Formula; Symmetry; System; observed; Functional; Largest on-site spin moment [Bohr magnetons]
Sr3TiV2O9; P-3m1; -; -; PBE+U; 1.780
Li8MgMn3Ir4; P-42m; -; -; GGA-PBE; 3.310
Pb3CoRhO6; C2/c; -; -; r²SCAN; 2.710
MnZnFe4O8; F-43m; -; -; PBE+U; 4.470
Ta2NbCo3Ge3; Ima2; -; -; GGA-PBE; 0.500
ZrTiCl6; P-31m; -; -; HSE; 0.012
TiFeCl6; -; two-dimensional crystal; -; revPBE; 3.707
SrNi4O7; C2/c; -; -; PBE+U; 2.020
Li3Ni2NbO6; C2/m; -; -; r²SCAN; 1.650
VO2; Pnma; -; -; r²SCAN; 1.096
Eu2Au12As6P; P-3; -; -; PBE+U; 6.740
MnGa2Se4; I-42m; -; MnGa2Se4 (I-4): ordered moment 4.8 μB (for Mn, neutron powder diffraction at 4.2 and 3 K); GGA-PBE; 4.075
Ca2CuVF10; P-1; -; -; PBE+U; 0.980
MnGeO3; R3; in the MnSnO3 lattice; unstrained MnGeO3 (orthopyroxene (enstatite type), Pbca): ordered moment 4.27 μB (for Mn, 1.1 K, second Mn sublattice, neutron diffraction); GGA-PBE; 4.718
V3S4Se2; P-3m1; +0.5% uniaxial strain parallel to [11-20]; -; DFT-LDA; 0.012
H4CoO2BrCl; Cm; alternating spin-up and spin-down (110) planes; -; LDA+U; 2.627